Calculated properties

With DFT (LDA), we obtain for a sheet of HfVS4 (hafnium vanadium sulfide) (#10) (2 layers thick) a magnetic moment of 0.13 μB/atom.

With DFT-PBE, we obtain for the (0001) surface of Fe2O3 (iron oxide) (#167) (4.4-Å-thick slab) a magnetic moment of 1.06 μB/atom.

With DFT (LDA), we obtain for the (110) surface of Fe2CoPd (P4/mmm) (5.8 Å film) a magnetic moment of 1.97 μB/atom.

With DFT (LDA), we obtain for rutile VO2 (#136) a magnetic moment of 0.33 μB/atom.

Calculations on ordered Ge0.5Si0.5CrTe3 (#146) with LDA+U yield a magnetic moment of 0.60 μB/atom.

Calculations on the (110) surface of NiCuO4 (Imma) (6.0 Å film) with DFT-r2SCAN yield a magnetic moment of 0.17 μB/atom.

With DFT-HSE06, we obtain for a sheet of ordered CrSiTe2.5S0.5 a magnetic moment of 0.60 μB/atom.

Calculations on a (100) film of CoPd intermetallic (thickness ≈ 8 Å, indexed as {110} in the underlying cubic cell, Ir substituted for the outermost Pd) with DFT-PBEsol yield a magnetic moment of 1.23 μB/atom.

Calculations on FePtNi6 intermetallic (#225) with DFT-PBE yield a magnetic moment of 0.86 μB/atom.

With DFT-PBEsol, we obtain for the (100) surface of Cu2Sb-type AlMnGe (#129) (9.6-Å-thick slab) a magnetic moment of 0.74 μB/atom.

With DFT-PBE, we obtain for a (110) film of Co2Pd intermetallic (thickness ≈ 7 Å, indexed as {100} in the underlying cubic cell, Ir substituted for the outermost Pd) a magnetic moment of 1.39 μB/atom.

Calculations on the (110) surface of NiO (Fm-3m) (4.5 Å film) with optB86b-vdW (remark: not the ground state; doubtful) yield a magnetic moment of 0.06 μB/atom.

In experiments on PtCo (P4/mmm), the net moment is 1.2 μB/atom. With DFT (LDA), we obtain for Bh PtCo (#187) a magnetic moment of 1.07 μB/atom.

With DFT-PBE, we obtain for the (010) surface of MgCoF4 (magnesium cobalt fluoride) (#65) (6.6-Å-thick slab) a magnetic moment of 0.50 μB/atom.

With DFT-PBEsol, we obtain for the (001) surface of NiFe intermetallic (#12) (12.8-Å-thick slab) a magnetic moment of 1.67 μB/atom.

Experiment gives CrBr3 (R-3) a saturation moment per atom of 0.75 μB (BiI3 type, saturation magnetization, easy axis c). Calculations on CrBr3 (chromium bromide) (#148) with LAK yield a magnetic moment of 0.75 μB/atom.